SnGe8Si3 (Pmm2) by DFT (PBEsol) (remark: doubtful: the gap is so narrow that the bands may be crossed or inverted) → calculated lowest direct bandgap 0.077 eV
mazorite (Ba3P2O8), under +4.5% shear between [1-100] and [11-20] by DFT (PBEsol) → calculated lowest direct bandgap 5.353 eV
Fr2RbH3 (I4/mmm) by DFT (PBEsol) → calculated lowest direct bandgap 1.880 eV
CO2 (carbon dioxide) (Pna2_1) by hybrid DFT (HSE06) → calculated lowest direct bandgap 10.38 eV
Al4GeO8 (C2/m), uniaxial strain ∥ [100]: +2%, transverse dimensions constant by DSH → calculated lowest direct bandgap 7.924 eV
BaScSe2F (P4/mmm) by WC → calculated lowest direct bandgap 0.994 eV
Au2GaAlO4 (P-6m2) by r2SCAN+D4 → calculated lowest direct bandgap 2.170 eV
CsRbLi4BiSb (Pmm2), external pressure of 4 GPa by MS2 → calculated lowest direct bandgap 1.078 eV
Pb2Sb2O7 (lead antimonate) (C2/m) by hybrid DFT (HSE06) → calculated lowest direct bandgap 2.909 eV, reciprocal of the direction-averaged inverse hole effective mass 2.174 mₑ
InGaN2 (P3m1) by hybrid DFT (HSE06) → calculated lowest direct bandgap 1.470 eV; vs expt.: In0.5Ga0.5N (alloy, wurtzite, P63mc): band gap 1.75 eV (film, 295 K, optical absorption)
Ga3AlPN3 (Pm), +0.8% [100] uniaxial strain by hybrid DFT (HSE06) → calculated lowest direct bandgap 0.694 eV, E(ε) − E(0) 0.767 meV atom⁻¹, applied uniaxial stress (σ > 0 for tension) 2.355 GPa
Al2SeS (P2/m) by GW (G0W0 from r2SCAN) → calculated lowest direct bandgap 2.869 eV